Calculated properties

ZrTi2NbSi8 [Pmm2] by DFT (LDA) => cell volume per atom 14.4 Å3/atom
rutile SnO2 [P42/mnm], -3% [001] uniaxial strain by SevenNet-0 (machine-learned potential) => lowest zone-centre optic mode frequency (negative when imaginary) 103.2 cm-1
CdZnSe2 [P3m1] by DFT-PBE => calculated VBM–CBM gap 0.75 eV [expt.: CdZnSe2 (alloy, F-43m): band gap = 2.1 eV (experimental value quoted from Adachi's 2009 compilation)]
B2 CoFe [Pm-3m], at 12 GPa by DFT (LDA) => calculated VBM–CBM gap 0.00 eV [expt.: CoFe (phase not stated) at ambient pressure: band gap = 0 eV (metallic, no gap)]
InGaTe2 [I222], (001)-plane biaxial strain: +1.6%, cell clamped out of plane by DFT-PBE => average nearest-neighbor distance 2.931 Å, minimum first-shell coordination distance d_min of Te 2.700 Å, longest Te bond length in the first coordination shell 2.861 Å
KLaTi2O6 [Amm2], +2% uniaxial strain along [100] by DFT-PBEsol => longest K bond length in the first coordination shell 2.900 Å, average Poisson strain -0.587 %
BaSrF2Cl2 [Imma], +1% [010] uniaxial strain by PBE+D3(BJ) => electron band mass 0.56 m0
ZrNbN2 [P-6m2], +3.6% [11-20] uniaxial strain by DFT (LDA) => calculated VBM–CBM gap 0.00 eV
SnTiO2Se [Pmm2] by optB88-vdW (remark: doubtful: it relaxed to a cell whose proportions differ from the given one's by over 8%) => calculated direct gap E_g,dir 0.961 eV
Si2CGe [P3m1] by DFT (LDA) => D(E) averaged from about 0.2 eV below to about 0.2 eV above E_F 0.200 states/eV per atom
GaAlAsSb [R3m] by DFT (LDA) => E_f -0.24 eV atom⁻¹
hexagonal WO3 [P6/mmm], at 15 GPa by PBE0@PBE => calculated direct gap E_g,dir 3.727 eV [expt.: WO3 (P21/c) at ambient pressure: smallest direct gap = 3.5 eV (direct optical gap, photoelectrochemical)]
Al4TeSe2S, two-dimensional (2D) nanosheet, biaxial in-plane strain ε = +1.5% by DFT (LDA) => calculated direct gap E_g,dir 1.645 eV
PrAlSn [I41md], under biaxial strain of +3% in the (001) plane by SevenNet-0 (machine-learned potential) => cell volume per atom 27.0 Å3/atom
Sr2HfZrO6 [P4/mmm] by optB88-vdW => calculated VBM–CBM gap 3.48 eV
WZrSe3Te [P3m1] by rev-vdW-DF2 => E_f -0.72 eV atom⁻¹
CaAu2In [Fm-3m] by DFT-r2SCAN => calculated VBM–CBM gap 0.00 eV
ZnO [P42/mnm] by SCAN (remark: doubtful: it includes the strain energy of another functional's geometry) => E_f -1.62 eV atom⁻¹ [expt.: ZnO (zincite, P63mc): formation enthalpy = -348.3 kJ/mol (298 K)]
Nb5CN4 [R-3m], 3 GPa by WC => D(E) averaged from about 0.2 eV below to about 0.2 eV above E_F 0.417 states/eV per atom
Pb2SSe [C2/m] by PBEsol0 => calculated VBM–CBM gap 1.20 eV [expt.: PbS0.5Se0.5 (alloy, Fm-3m): band gap = 0.33 eV (300 K)]
SiGe [I-4m2] by DFT-PBE => cell volume per atom 17.3 Å3/atom
InGaSe2 [P3m1], +3% [11-20] uniaxial strain by HSE06@PBE => calculated VBM–CBM gap 0.71 eV
Pt4GeSi3 [Pmn21] by SevenNet-l3i5 (machine-learned potential) => cell volume per atom 15.8 Å3/atom
Mg7MnAs4 [P-42m], 1 GPa by DFT-PBE => ΔV/V_0 -2.477 %